Computed values

Pd₃Zn-covered Ir(111) subjected to +0.5% strain at T = 240 °C by our DFT code (PBE) => d-band center εd -2.32 eV, E_exch with layer 2 (minimum) 0.54 eV, C–O stretching frequency of atop CO 2055 cm^-1, degree of surface coverage by CO 0.50 ML
10^19.6 cm⁻³ Mg-doped CuAlO₂ from growth at 350 °C, Cu share 1 and anion share 1 by our DFT code (r2SCAN) (remark: an upper limit) => log₁₀ of the concentration of compensating charges in cm⁻³ 12
Rb3KNb4N8 (P212121) by DFT-r2SCAN => net magnetization 0.00 μ_B/atom
LaRh (P6₃/mmc) by DFT-r2SCAN => ρ_calc 8.11 g/cc, cohesive energy per atom 5.49 eV atom⁻¹, total density of states (TDOS) at EF 0.331 per eV per atom
ZnBeSe₂ (I4̄2d) by r2SCAN+rVV10 => formation energy -0.88 eV atom⁻¹
Y₂CI₂ (P3̄m1) by DFT-HSE06 => V/N 29.0 Å³ per atom
SiC: 4H-SiC with 2 N and 1 O added, and 1 C and 1 Si removed, in charge state −1, structure 5f28e2 by DFT-r2SCAN => energy relative to the starting structure -1.39 eV
diamond (C) containing 10^18.5 B atoms/cm³, synthesized in 10^−1 bar of hydrogen at 1000 °C and subsequently heat-treated at 600 °C by VASP (PBEsol) (remark: hydrogen from H2 or its compound with the anion, whichever gives it the lower chemical potential) => log10 of the hole concentration in cm⁻³ 17.19, acceptor ionization energy EA 0.253 eV, log10 of the solubility limit in cm⁻³ 19.13, dopant chemical potential relative to saturation -0.283 eV
NbS3-V (P21/m) by DFT-PBE => computed band-gap energy 0.00 eV [measured: NbS3 (type II, P21/m): band gap = 0.38 eV (Peierls gap 2Δ of the charge-density-wave state)]
NaPa₂As₃ (P3̄m1) by DFT-PBE => ρ_calc 7.66 g/cc, cohesive energy per atom 4.84 eV atom⁻¹, total density of states (TDOS) at EF 1.04 per eV per atom
YPS (Pnma) by DFT-r2SCAN => ρ_calc 4.27 g/cc, energy above the convex hull of competing phases 17 meV atom⁻¹, cohesive energy per atom 5.27 eV atom⁻¹, total density of states (TDOS) at EF 0.00 per eV per atom
SrNiC₂ (Amm2), (111) surface, spin-unpolarized by DFT-r2SCAN (remark: may be polar) => surface energy σ 1.11 J/m²
CsSnCl₃ (Pnma) by r2SCAN+rVV10 => formation energy -1.70 eV atom⁻¹
Pt₃PbB (P4mm) by DFT-r2SCAN => V/N 16.3 Å³ per atom
HfGaSb (I4/mmm), (001) surface by DFT-r2SCAN => surface energy σ 0.61 J/m²
PtAg₂ (P3̄m1), (101̄0) surface by DFT-r2SCAN => electron work function 4.49 eV
Si: the Si(001) surface with 1 N and 3 O added, structure 119d33 by our DFT code (PBEsol) => energy relative to the starting structure -4.28 eV
KEuO2 (R-3m) by DFT-r2SCAN (remark: the magnetic order is undecided) => net magnetization 1.50 μ_B/atom
Tb₃Ni₄Cd₂ (Amm2) by DFT-r2SCAN => V/N 18.5 Å³ per atom
LaPt (Cmcm), (010) surface by DFT-r2SCAN (remark: on (010), nearest to La and Pt) => DFT-r2SCAN energy of side-by-side CH₄ dissociation products -0.02 eV
B₂AsP (I4̄2d) by r2SCAN+rVV10 => net magnetization 0.00 μ_B/atom
SrGaAsO (P6₃mc) by DFT-r2SCAN => V/N 20.7 Å³ per atom
AcIr3B2 (C2/m), (10-1) surface by DFT-r2SCAN => surface energy σ 1.29 J/m²
Hf₂GeS₆ (P3̄m1) by r2SCAN+rVV10 => net magnetization 0.00 μ_B/atom
ThOs₂ (Fd3̄m) by DFT-r2SCAN => V/N 19.0 Å³ per atom [measured: volume = 19.04 Å³/atom (diffraction)]
U₂Sb₃As (P4̄m2) by DFT-r2SCAN => net magnetization 0.00 μ_B/atom
Li4SnS4 (I222) by r2SCAN+rVV10 => V/N 20.1 Å³ per atom
cotunnite HfO2 (Pnma) by DFT-r2SCAN => ρ_calc 11.76 g/cc, energy above the convex hull of competing phases 116 meV atom⁻¹, cohesive energy per atom 7.70 eV atom⁻¹ [measured: HfO2 (monoclinic, P21/c): cohesive energy = 7.81 eV per atom (atomization enthalpy at 298 K, thermochemical cycle); HfO2 (tetragonal, P42/nmc): density = 10.01 g/cm³ (theoretical density)]
Na₃TlI₄ (Cmcm) by the study of doping limits (r2SCAN+rVV10, against HSE06's band edges) => n-type doping limit below the CBM 0.80 eV, VBM-referenced Fermi energy at the hole-doping limit -0.22 eV
BaPb₃ (Pm3̄m), (111) surface by DFT-PBE => electron work function 2.97 eV
BaBeSi (P6₃/mmc), (101̄1) surface by r2SCAN+rVV10 => surface energy σ 0.92 J/m²
Ba₂CuO₂Br (R3̄m) by r2SCAN+rVV10 => ρ_calc 4.85 g/cc, energy above the convex hull of competing phases -6 meV atom⁻¹, cohesive energy per atom 4.90 eV atom⁻¹